DFT results

* Rb2LiAlF6 (P-3m1, #164): r²SCAN calculated E_g 8.14 eV
* GeSiC2 (P-4m2), +3% biaxial strain in the (001) plane, other dimensions held: RS-DDH calculated E_g 2.47 eV
* ZnAl2Te4 (P-42m, #111): DD-RSH-CAM calculated E_g 2.33 eV
* Ag2ZnSnTe4 (I-4), +2.25% biaxial strain in the (001) plane: evGW0@r2SCAN calculated E_g 0.77 eV
* Pd4AuSn (C2/m, #12), +0.75% uniaxial strain along [001]: HSEsol calculated E_g 0.00 eV
* Mn2P (I4/mcm), +1.2% shear strain between [001] and [110]: PBEsol+DMFT calculated E_g 0.00 eV [experimental value: unstrained Mn2P (P-62m): band gap 0 eV (a metal, no gap)]
* CsMgAs (P4/nmm, #129): LMBJ calculated E_g 1.99 eV
* ordered Sc2Se1.5Te1.5 (Cm, #8): HSE06+D3 calculated E_g 1.04 eV
* NbCo5 (Cmmm, #65), on the lattice of NbIr5: HSE12s calculated E_g 0.00 eV
* LuRhAu2 (P4/mmm, #123): DFT-LDA calculated E_g 0.00 eV
* FeF4 (Cmmm, #65), +1.5% uniaxial strain along [100], other dimensions held: PBEsol+DMFT (remark: not the ground state) calculated E_g 1.61 eV
* ScBrI2 (Cm, #8): vdW-DF3-opt2 calculated E_g 2.29 eV
* ordered Ba0.5Sr0.5Au2 (P6/mmm, #191): HSE12 calculated E_g 0.00 eV
* half-Heusler ScPdBi: LDA (VWN) calculated E_g 0.17 eV
* Ta4Cr3 (P6/mmm), +3.6% uniaxial strain along [0001], other dimensions held: HSE calculated E_g 0.00 eV
* Hf2Nb2Al3 (P6/mmm, #191): DFT-LDA calculated E_g 0.00 eV